DFT results

1. SrAl2SnO6 in I-42m: DFT (PBEsol) effective mass of electrons 0.31 m₀
2. Y3In2Al2GaN8 in Cm, uniaxial [100] strain of -2.4%: DFT (PBEsol) (remark: doubtful) effective mass of electrons 0.45 m₀
3. CdSn2O3 in C2/m, uniaxial [010] strain of +1.2%: DFT (PBEsol) effective mass of electrons 0.45 m₀
4. Zr2As3NS12 in Pm: DFT (PBE) effective mass of electrons 0.63 m₀
5. LiBiO2 in P-6m2: PBE+rVV10L (remark: doubtful) effective mass of electrons 1.98 m₀
6. ordered WS1.75Te0.25 in Cm, uniaxial [100] strain of -0.8%: vdW-DF2 effective mass of electrons 0.55 m₀
7. Y3ScAl2N6 in Pmmm: r2SCAN meta-GGA (remark: doubtful) effective mass of electrons 0.30 m₀
8. KCu7O4 in C2/m: PBE+D4 effective mass of electrons 1.14 m₀
9. ordered Sn0.25Ge0.125Si0.625 in Cmm2: r2SCAN meta-GGA effective mass of electrons 0.32 m₀
10. SiO2 in Pccn, +1% biaxial strain in the (100) plane: optB88-vdW effective mass of electrons 0.54 m₀; vs lab value: SiO2 (amorphous): electron mass = 0.5 m_e (film, tunnelling effective mass, thermally grown thin oxide, Fowler-Nordheim tunnelling)
11. GaAl2PAs2 in Imm2: PBE+D4 (remark: doubtful) effective mass of electrons 0.22 m₀
12. Mg2Zn2Se3Te in Cm: DFT (PBE) effective mass of electrons 0.14 m₀
13. ordered In0.25Al0.75N in P3m1, +1% isotropic strain within the (0001) plane: DFT (PBEsol) effective mass of electrons 0.27 m₀
14. ordered W0.25Mo0.75O3 in Pm, uniaxial [100] strain of -0.75%: rVV10 effective mass of electrons 0.87 m₀
15. cubic strontium zirconium oxide, external pressure of 7.5 GPa: DFT-LDA effective mass of electrons 0.46 m₀
16. K4NaAgCl6 in Cmmm: revPBE+D3(BJ) effective mass of electrons 0.54 m₀
17. BaCaTi2O6 in Fm-3m, -2.4% isotropic strain within the (001) plane: DFT (PBEsol) effective mass of electrons 0.53 m₀
18. Ba2CaTi3O9 in P4/mmm: DFT (PBE) effective mass of electrons 0.59 m₀
19. Ba2AlSbO6 in P4/mmm: r2SCAN meta-GGA effective mass of electrons 0.29 m₀
20. ordered Cd0.25Zn0.75O in Cm, +2% biaxial strain in (100), no Poisson relaxation: PBE+D3 effective mass of electrons 0.08 m₀
21. Zr3SiO8 in Immm: r2SCAN meta-GGA effective mass of electrons 1.32 m₀
22. Ge2SiN4 in P2_1/m, +3% isotropic strain within the (001) plane: DFT (PBE) effective mass of electrons 0.30 m₀
23. sodium bismuth sulfide in R-3m, +1.6% isotropic strain within the (0001) plane: DFT (PBE) effective mass of electrons 0.25 m₀
24. GeSi3 in Pmn21, +1.5% biaxial strain in the (001) plane, other dimensions held: GFN1-xTB (tight binding) (remark: doubtful) effective mass of electrons 0.34 m₀
25. SrAl2ZrO6 in P4/mmm: DFT (PBEsol) effective mass of electrons 0.59 m₀
26. ZrGeSi2O8 in R3m: DFT (PBE) effective mass of electrons 0.65 m₀
27. dolomite-type MgCdC2O6 in R-3, +3.6% shear strain between [1-100] and [0001]: WC effective mass of electrons 0.91 m₀
28. Mg3ZnSi2O8 in R-3m: DFT (PBEsol) effective mass of electrons 0.35 m₀
29. zinc-blende cuprous iodide: PBE+U effective mass of electrons 0.18 m₀; vs lab value: electron mass = 0.3 m_e (quoted handbook value)
30. ordered Ge0.5Si2.5N4 in I-4, +3% isotropic strain within the (001) plane: DFT (PBE) (remark: doubtful) effective mass of electrons 0.66 m₀
31. tantalum(V) oxide in Pbam, +3.6% shear, axes [100] and [010]: mBJ effective mass of electrons 0.82 m₀
32. zinc-blende CdTe in F-43m, +2.4% uniaxial strain along [110]: r2SCAN meta-GGA effective mass of electrons 0.09 m₀; vs lab value: unstrained CdTe (F-43m): electron mass = 0.096 m_e (298 K, density-of-states)